First-principles data

| Formula | Space group | Case | Method | Cell volume per atom [Å3/atom] | measured |
|---|---|---|---|---|---|
| InBi<sub>2</sub>S<sub>4</sub>Cl | C2/m | - | r²SCAN+rVV10 | 23 | - |
| BiFeO<sub>3</sub> (BFO) | Pna2<sub>1</sub> | - | r2SCAN meta-GGA | 13 | BiFeO3 (R3c): volume = 12.48 Å³/atom (diffraction) |
| CoZrAs | R3m | - | r2SCAN meta-GGA | 16 | - |
| Fe<sub>3</sub>Sb<sub>4</sub>O<sub>6</sub>F<sub>6</sub> | R3m | - | r²SCAN+U | 15 | - |
| YHf4TaGa4 | P4/m | - | r2SCAN meta-GGA | 20 | - |
| CdK<sub>2</sub>Te<sub>2</sub> | Ibam | - | DFT (PBE) | 40 | - |
| Ni<sub>3</sub>Ca<sub>2</sub>Ge<sub>2</sub>Si<sub>2</sub> | P-4m2 | - | r2SCAN meta-GGA | 17 | - |
| LiVF5 | C2/c | - | r²SCAN+U | 12 | - |
| LiPt2AlO6 | R3 | - | r²SCAN+rVV10 | 10 | - |
| CrSrF<sub>4</sub> | I4/mcm | - | HSE06 hybrid DFT | 15 | volume = 14.64 Å³/atom (diffraction) |
| SmKS<sub>2</sub> | R-3m | - | DFT (PBE) | 27 | volume = 26.78 Å³/atom (293 K, diffraction) |
| CdPt<sub>2</sub>La<sub>4</sub>As<sub>3</sub> | P3m1 | - | r2SCAN meta-GGA | 26 | - |
| ZnPS<sub>3</sub> | C2/m | - | r²SCAN+D4 | 20 | - |
| Ba<sub>3</sub>Ge<sub>2</sub>O<sub>7</sub> | C2 | - | r2SCAN meta-GGA | 17 | - |
| AlF<sub>2</sub> (aluminum difluoride) | Amm2 | no spin | r2SCAN meta-GGA | 14 | - |
| NbBr3 | Pmmn | - | r²SCAN+D4 | 30 | - |